First-principles data

revPBE predicts that B2 MnNi (at 4 gigapascals) has a D(EF) of 0.785 states/eV per atom, a Fermi-surface average of vF of 3.494 10⁵ m/s, a spin polarisation near the Fermi level of -70.44 % and a largest atomic spin magnetic moment of 3.364 μB.

PBE+D3(BJ) gives ordered AlTe0.5Se0.25S0.25 [P3m1, No. 156] (keeping the Ga4Te2SeS lattice) a mean nearest-neighbour distance of 2.524 Å and a ⟨d⟩ from the Al site to its 4 NNs of 2.545 Å.

PET-OMat-S+D3(BJ) (machine-learned potential) predicts that Al4Bi2O9 [Pbam, No. 55] (sheared by +2.25% between the [001] and [010] axes) has a strain energy Es of 1.571 meV/atom and a shearing stress of 1.860 GPa.

HSEsol gives Hf2BiKO6 [Amm2, No. 38] (at 10 gigapascals) a calculated minimum direct energy gap of 5.353 eV.

PBE+U gives RbGdSiSe4 [P212121] a formation energy per atom of -1.5 eV/atom.

SevenNet-0 (machine-learned potential) predicts that InAl2Sc3N6 [C2/m, No. 12] (biaxially strained by +1.5% in the (001) plane) has a strain energy Es of 5.917 meV/atom and an average in-plane stress (tensile positive) of 5.607 GPa.

GGA-PBEsol gives InAlSb2 [P-4m2] (+1% uniaxial strain along [100]) a calculated minimum direct energy gap of 0.430 eV.

GGA-PBE predicts that a 2D slab of Ge5SiP6 (under an in-plane biaxial strain of +1.2%) has a conduction band minimum below the vacuum level of 4.3 eV.

In the lab, TiO2 (anatase, I41/amd) shows a band gap of 3.2 eV. DFT-LDA gives TiO2 [P3_121, No. 152] a calculated Eg of 3.4 eV.

Experimentally, InP (zincblende, F-43m) has a highest zone-centre phonon of 308.2 cm⁻¹ (4.2 K, quoted from earlier work). DFT-LDA gives wurtzite InP [P6_3mc, No. 186] (remark: without LO-TO splitting) a highest Γ-point phonon frequency of 336 cm⁻¹.

When HgTe (F-43m) is measured, the volume is 33.70 Å³/atom (diffraction). r²SCAN predicts that zinc-blende HgTe has a volume per atom of 36 Å^3/atom.

PBE+D3(BJ) predicts that ZnSn2CuO4 [P4mm, No. 99] has a formation energy per atom of -1.0 eV/atom.

When GaP (phase not stated) at ambient pressure is measured, the band gap is 2.25 eV (300 K, thermal band gap). HSE06@PBE gives GaP [R-3m, No. 166] (at 12 gigapascals) a calculated Eg of 1.3 eV.

SevenNet-0 (machine-learned potential) gives NbTa2C3 [Immm, No. 71] a volume per atom of 11 Å^3/atom.

GGA-PBE predicts that Ba2ZrPbO6 [Fm-3m] (-2% biaxial strain in the (001) plane) has a volume per atom of 15 Å^3/atom.

GGA-PBE predicts that Si2CGe [P6_3mc, No. 186] has a formation energy per atom of 0.4 eV/atom.

Experimentally, BaZr0.5Ti0.5O3 (alloy, Pm-3m) has a band gap of 3.3 eV (diffuse reflectance). HSE gives ordered BaZr0.5Ti0.5O3 [P4/mmm, No. 123] a calculated Eg of 3.2 eV.

Measurements on unstrained HfSe2 (1T, P-3m1) find a smallest direct gap of 2.02 eV (reflectivity). r²SCAN+rVV10 gives 1T-HfSe2 [P-3m1] (-3% biaxial strain in the (0001) plane) a calculated minimum direct energy gap of 1.537 eV.

GGA-PBEsol gives Sc2O3 [R-3c, No. 167] (under uniaxial strain of -3% in the [1-100] direction, other dimensions fixed) a strain energy Es of 10.98 meV/atom and an applied uniaxial stress (σ > 0 for tension) of -10.36 GPa.

r²SCAN+rVV10 predicts that ordered Hf0.5Zr0.25Ti0.25S2 [P2/m, No. 10] has an incompressibility of 39 GPa.

GGA-PBE predicts that a 2D slab of ordered SiAs0.5P0.5 (under an in-plane biaxial strain of +2%) has a mean nearest-neighbour distance of 2.330 Å, a thickness between the outermost atoms of 4.710 Å, a min. Si–1NN distance of 2.281 Å and a maximum first-shell Si–neighbour separation r_max of 2.453 Å.

GGA-PBE gives ordered Sc0.5In0.25Al0.25N [P2/m, No. 10] (biaxially strained by -3% in the (010) plane) a strain energy Es of 29.93 meV/atom and an average in-plane stress (tensile positive) of -14.63 GPa.

rSCAN predicts that NbTiSe4 [Cmmm, No. 65] has a D(EF) of 0.512 states/eV per atom.

PBE+SOC predicts that WSiC2 [P3m1, No. 156] has a DOS within ~0.2 eV of EF of 0.324 states/eV per atom.